Computed values

Crystal  Symmetry  System  Method  Result  experiment
InSn3Sb  R3m  -  r2SCAN+rVV10  shear modulus 24 GPa; Young's modulus 61 GPa  -
Mn2WO6  Cm  -  r2SCAN+U  density 5.29 g/cm³; energy above competing phases 199 meV/atom  -
IrAl3  P63/mmc  -  r²SCAN  formation energy -0.74 eV per atom  -
La2MgAl  Fm-3m  -  r²SCAN  net magnetic moment 0.00 μB per atom  -
W4Cr  R-3m  double counting: fixed, bands: pbesol, kelvin: 600  PBEsol+DMFT at 600 K with a fixed double counting, paramagnetic  paramagnet's gap by DMFT 0.0 eV; mass enhancement by DMFT 1.10; electronic heat capacity coefficient γ by DMFT, per formula unit 6.7 mJ/(mol K²); lasting local moment by DMFT 0.16 μB; instantaneous local moment by DMFT 1.92 μB  -
Cr2SiO4  Fddd  -  r2SCAN+U+rVV10  volume 10.8 Å³ per atom  volume 10.89 Å³/atom (diffraction)
V2Mn3  C2/m  -  r²SCAN  shear modulus 68 GPa; Young's modulus 164 GPa  -
Ba2TiSiP4  C2/m  -  r²SCAN  net magnetic moment 0.00 μB per atom  -